Simulation summary

Formula & Symmetry & Case & lab value & Theory & Remark & Result \\
\hline
GeSi2O6 & C2 & +1% uniaxial strain along [001] & - & PBEsol & - & lattice constant a 8.633 Å; lattice parameter b 4.918 Å; c-axis lattice parameter 5.560 Å; mass density 3.163 g cm⁻³; mean nearest-neighbour (NN) spacing 1.639 Å; minimum distance from Ge to its nearest neighbors 1.742 Å \\
ordered Mg$_{0.25}$Zn$_{0.75}$O & P3m1 & +2.4% isotropic strain within the (0001) plane & Mg0.25Zn0.75O (alloy, P63mc): band gap 3.83 eV (film, optical absorption) & GW (G₀W₀@PBEsol) & - & calculated bandgap 2.34 eV \\
CoFe & R$\bar{3}$m & - & Fe0.5Co0.5 (Pm-3m): saturation moment per atom 2.42 μB (magnetization) & PW91 & - & magnetization M 2.01 Bohr magnetons per atom \\
hexagonal Sm-Ni-Zn compound Sm8NiZn3 & P6_3mc & - & - & PBE & - & average volume per atom 26.7 Å³ per atom \\
trigonal W2SSeTe2 & P3m1 & -3% biaxial strain in the (0001) plane & - & SevenNet-0+D3(BJ) (machine-learned potential) & without LO-TO splitting & maximum zone-center phonon frequency (no LO-TO splitting) 347 cm^-1 \\
BCNb$_{4}$S$_{2}$ & P$\bar{3}$m1 & - & - & PBE & - & E$_{form}$ -0.89 eV/atom \\
N$_{4}$Ta$_{3}$W$_{3}$ & P4mm & - & - & MACE-MPA-0 (machine-learned potential) & - & average volume per atom 11.7 Å³ per atom \\
ordered InTe$_{0.5}$S$_{0.5}$ & P4/mmm & - & - & PET-OMAD-S (machine-learned potential) & - & average volume per atom 25.7 Å³ per atom \\
CoCrSn$_{2}$ & P2/m & - & - & PBEsol & - & magnetization M 0.59 Bohr magnetons per atom \\
In$_{2}$LaSn & P4/mmm & - & - & r2SCAN & - & N(E) within ~0.2 eV of E$_{F}$ 0.501 states/eV per atom; G$_{H}$ 27.42 GPa; Young's modulus (Voigt–Reuss–Hill average) 70.76 GPa; elastic modulus C$_{11}$ 90.00 GPa; elastic modulus C$_{12}$ 46.15 GPa; elastic modulus C$_{13}$ 37.98 GPa \\
RbLaSn2O6 & P4/mmm & +1.5% biaxial strain in the (100) plane, other dimensions held & - & PBEsol & - & mean in-plane stress σ$_{∥}$ (positive = tensile) 5.219 GPa \\
GaAlP2 & P3m1 & at 1 GPa & - & SevenNet-l3i5+D3(BJ) (machine-learned potential) & - & lowest zone-centre optic mode frequency (negative when imaginary) 94.74 cm^-1 \\